{"formula": "Ge3Si3N8", "sg": "Imm2", "case": "neutral N vacancy (site 3 of 4), 28-atom cell", "xc": "DFT-PBE", "calculated widest gap near the Fermi level [eV]": 1.298, "calculated gap between filled and empty levels [eV]": 0.000}
{"formula": "ordered Sn0.5Ge1.5SiN4", "sg": "Imm2, #44", "case": "Al replacing Si (AlSi), 1 out of 4", "xc": "PW91", "calculated widest gap near the Fermi level [eV]": 2.192, "calculated gap between filled and empty levels [eV]": 0.000}
{"formula": "HfO2", "sg": "P42/nmc", "case": "(100) surface, 12.4 Å film", "xc": "HSE06@PBE", "electron affinity [eV]": 1.30, "measured": "HfO2 (phase not stated): electron affinity 2.5 eV"}
{"formula": "ScZrCu2", "sg": "P4/mmm", "xc": "DFT (r2SCAN)", "density of states within about 0.4 eV of the Fermi level [states/eV per atom]": 0.958}
{"formula": "zinc-blende CdSe (110)", "sg": "F-43m, #216", "case": "4.4-Å-thick slab", "xc": "DFT (r2SCAN)", "surface energy [J/m2]": 0.31}
{"formula": "C15 Rh2Ca", "case": "neutral O in an interstitial position (O_i), supercell size: 24 atoms, chemical potential limit: Ca-rich", "xc": "SevenNet-l3i5 (machine-learned potential)", "formation energy [eV]": -0.48}
{"formula": "Ti4GaC2Bi", "sg": "P-6m2, #187", "case": "neutral Ga-site vacancy (VGa), 32 atoms per supercell, pure elements as reference", "xc": "MACE-MPA-0 (machine-learned potential)", "formation energy [eV]": 2.21}
{"formula": "PtSc2 (001)", "sg": "Pnma, #62", "case": "12.4-Å-thick slab", "xc": "DFT-PBE", "density of states within about 0.4 eV of the Fermi level [states/eV per atom]": 1.074}
{"formula": "Mn6YGe6", "sg": "P6/mmm, #191", "xc": "TPSS", "volume [Å³/atom]": 13.9}
{"formula": "InGaPAs", "sg": "R3m", "case": "(11-20) surface, 4.1 Å film", "xc": "DFT (LDA)", "remark": "doubtful: it includes the strain energy of another functional's geometry", "surface energy [J/m2]": 0.66}
{"formula": "Ga2PSb", "sg": "P3m1", "xc": "DFT-PBEsol", "density of states within about 0.4 eV of the Fermi level [states/eV per atom]": 0.082}
{"formula": "HfOS (001)", "sg": "P213, #198", "case": "8.4-Å-thick slab", "xc": "DFT (LDA)", "ionization energy [eV]": 5.17}
{"formula": "TiSe (100)", "sg": "Pnma, #62", "case": "6.4-Å-thick slab", "xc": "DFT-PBE", "density of states within about 0.2 eV of the Fermi level [states/eV per atom]": 0.881}
{"formula": "orthorhombic ScLaO3 (001)", "sg": "Pnma, #62", "case": "8.5-Å-thick slab", "xc": "DFT-PBEsol", "electron affinity [eV]": 2.15}
{"formula": "ordered Hf0.75Zr0.25O2", "sg": "Amm2, #38", "case": "neutral Hf-site vacancy (VHf) (site 1 of 2), 24 atoms per supercell", "xc": "WC", "net spin moment of the cell [μB]": 4, "largest spin moment on one atom [μB]": 0.657}
{"formula": "OsO2", "sg": "P42/mnm", "case": "Ta substituting for Os, 1 in 8", "xc": "revPBE", "remark": "doubtful: it includes the strain energy of another functional's geometry", "substitution energy [eV]": -5.10}
{"formula": "ordered GeS0.4Te0.6 (010)", "sg": "Cm, #8", "case": "8.0-Å-thick slab", "xc": "HSE06@PBE", "calculated smallest direct gap [eV]": 1.253}
{"formula": "Ni (111)", "case": "10.0-Å-thick slab", "xc": "DFT-PBEsol", "mean distance to the nearest neighbour [Å]": 2.435, "distance between the film's outermost nuclei [Å]": 7.954, "shortest distance between two atoms [Å]": 2.431}
{"formula": "In", "sg": "Cmcm", "xc": "DFT-PBEsol", "volume [Å³/atom]": 25.8, "measured": "In (I4/mmm): volume 26.02 Å³/atom (diffraction)"}
{"formula": "Al", "case": "(11-20)-oriented film, roughly 10 Å in thickness, outermost Al sites occupied by Sc", "xc": "RPBE", "density of states within about 0.2 eV of the Fermi level [states/eV per atom]": 0.934}
{"formula": "Cs2RbI3", "sg": "I4/mmm", "case": "(110) surface, 7.5 Å film", "xc": "DFT-PBEsol", "electron affinity [eV]": 1.54}
{"formula": "Al3Ta", "sg": "Cmmm, #65", "case": "W replacing Ta (WTa), 1 out of 9", "xc": "DFT-PBEsol", "density of states within about 0.4 eV of the Fermi level [states/eV per atom]": 0.489}
{"formula": "SnAl2PbO6", "sg": "R3, #146", "xc": "MACE-MPA-0+D3(BJ) (machine-learned potential)", "bulk modulus [GPa]": 167}
{"formula": "ordered Zr0.75Ti0.25N", "sg": "P4/mmm, #123", "case": "Pb replacing Zr (PbZr) (site 1 of 2), +0.75% biaxial strain in the (001) plane, 1/12 doping", "xc": "r²SCAN+SOC", "density of states within about 0.4 eV of the Fermi level [states/eV per atom]": 0.378}
{"formula": "ZnScInO4", "sg": "R3m, #160", "xc": "DFT-PBEsol", "lowest optical phonon at the zone centre (negative if imaginary) [cm⁻¹]": 79.35}
{"formula": "W3ReS6Se2", "sg": "Cm", "case": "sheet, 2 layers", "xc": "PBE+D3(BJ)", "cleavage energy [J/m2]": 0.62}
{"formula": "Ti2NCl (11-20)", "sg": "P-6m2, #187", "case": "4.5-Å-thick slab", "xc": "DFT (LDA)", "electron affinity [eV]": 4.27}
{"formula": "CoPd3", "sg": "Pm-3m", "xc": "SevenNet-0 (machine-learned potential)", "volume [Å³/atom]": 14.6}
{"formula": "ordered Cd0.5Zn0.5Te (11-20)", "sg": "R3m, #160", "case": "9.0-Å-thick slab", "xc": "revPBE", "electron affinity [eV]": 3.55}
{"formula": "Cd2AsCl", "sg": "P3m1", "case": "(11-20) surface, 4.4 Å film", "xc": "DFT-PBEsol", "ionization energy [eV]": 5.59}
{"formula": "rock-salt ZrN", "sg": "Fm-3m", "case": "(001) surface, 15.9 Å film", "xc": "DFT (r2SCAN)", "mean distance to the nearest neighbour [Å]": 2.248, "distance between the film's outermost nuclei [Å]": 13.84, "shortest distance between two atoms [Å]": 2.153}
{"formula": "W2MoS6", "sg": "Cm", "case": "sheet, 2 layers", "xc": "DFT (LDA)", "remark": "doubtful", "ionization energy [eV]": 5.51}